{"formula": "TaHf3Se4Te4", "sg": "Cm", "xc": "MS1", "density of states N(E) averaged over approximately E_F ± 0.4 eV [states/eV per atom]": 0.339}
{"formula": "Ni4Hf3Si4", "sg": "Immm", "case": "Zr(Hf) (6-fold site), 1 out of 9", "xc": "hybrid DFT (HSE06)", "density of states N(E) averaged over approximately E_F ± 0.4 eV [states/eV per atom]": 0.245}
{"formula": "WB4", "sg": "P63/mmc", "case": "neutral W vacancy, 40-atom cell, W-rich", "xc": "SevenNet-0 (machine-learned potential)", "formation energy [eV]": 3.63}
{"formula": "NiRb2Br5", "sg": "I4mm", "case": "(100) surface plane, 7.4 Å thin film", "xc": "HISS", "net magnetization [μB/atom]": 0.12}
{"formula": "RuCuBr6", "sg": "C2/m", "case": "ultrathin sheet, thickness of 2 layers", "xc": "rVV10", "net magnetization [μB/atom]": 0.36}
{"formula": "CaCsSbCl6", "sg": "P312", "case": "O(i) (q = 0), 27-atom supercell", "xc": "AM05", "calculated largest spacing between adjacent energy levels near the Fermi level [eV]": 2.548, "calculated E_LUMO − E_HOMO [eV]": 2.548}
{"formula": "ordered PbSe0.75Te0.25", "sg": "Cmmm", "case": "Bi(Te), 1 out of 4", "xc": "hybrid DFT (HSE06)", "calculated largest spacing between adjacent energy levels near the Fermi level [eV]": 0.363, "calculated E_LUMO − E_HOMO [eV]": 0.000}
{"formula": "InZnY2", "sg": "Fm-3m", "xc": "DFT (r2SCAN)", "volume [A^3/atom]": 24.7}
{"formula": "SrRbCl2Br", "sg": "P4/mbm", "xc": "hybrid DFT (HSE06)", "formation enthalpy [eV atom⁻¹]": -2.34}
{"formula": "Ga3PAsSb", "sg": "Pmn21", "case": "Pb substituting for Ga (next to 1 As, 2 P and 1 Sb), 1 in 12", "xc": "DFT (r2SCAN)", "lattice parameter a [Å]": 4.140, "lattice constant b [Å]": 12.36, "length of lattice vector c [Å]": 5.780, "doped-site bond distance d_avg, averaged over the 4 nearest neighbours [Å]": 2.760, "relative change in mean atomic volume [%]": 3.995}
{"formula": "ordered In0.625Ga0.375S", "sg": "Cm", "xc": "PET-OMat-S+D3(BJ) (machine-learned potential)", "Hill shear modulus [GPa]": 18.23, "aggregate Young's modulus Y (VRH) [GPa]": 45.68, "highest zone-center phonon frequency of the computed cell [1/cm]": 329.6, "enthalpy of mixing ΔH_mix from the P63/mmc end members GaS and InS [meV/atom]": 16.84, "Poisson's ratio (Voigt–Reuss–Hill average)": 0.253}
{"formula": "FeMnAs", "sg": "P-62m", "xc": "DFT (PBEsol)", "volume [A^3/atom]": 12.4, "lab value": "volume = 13.38 Å³/atom (diffraction)"}